Crystal & Space group & Case & Functional & Remark & Top optical phonon [cm⁻¹] & lab value \\
\hline
φ-AgIn$_2$ & - & biaxial ε$_∥$ = -3%, (110) plane & PET-OMAD-S (machine-learned potential) & without LO-TO splitting & 209 & - \\
InBiTa$_2$O$_8$ & #2 & biaxial ε$_∥$ = +0.8%, (001) plane & MACE-MPA-0 (machine-learned potential) & without LO-TO splitting & 833 & - \\
BaTiAs2 & P63/mmc & +3.6% biaxial strain in the (0001) plane, other dimensions held & hybrid DFT (HSE06) & without LO-TO splitting & 246 & - \\
In$_2$Ga$_3$N$_4$Sb & #160 & - & PET-MAD-S 1.6 (machine-learned potential) & without LO-TO splitting & 703 & - \\
Ta$_4$Pd & #139 & - & DFT (r2SCAN) & without LO-TO splitting & 184 & - \\
NaCl-type indium arsenide & - & biaxial ε$_∥$ = +1%, (001) plane & PET-OMat-S (machine-learned potential) & without LO-TO splitting & 107 & unstrained InAs (zinc blende, F-43m): highest zone-centre phonon 217.3 cm⁻¹ (300 K, Raman) \\
La$_3$In$_2$ & #71 & under biaxial strain of -3.6% in the (010) plane, other dimensions fixed & hybrid DFT (HSE06) & without LO-TO splitting & 163 & - \\
Zr3GeO8 & P-43m & - & DFT (r2SCAN) & without LO-TO splitting & 755 & - \\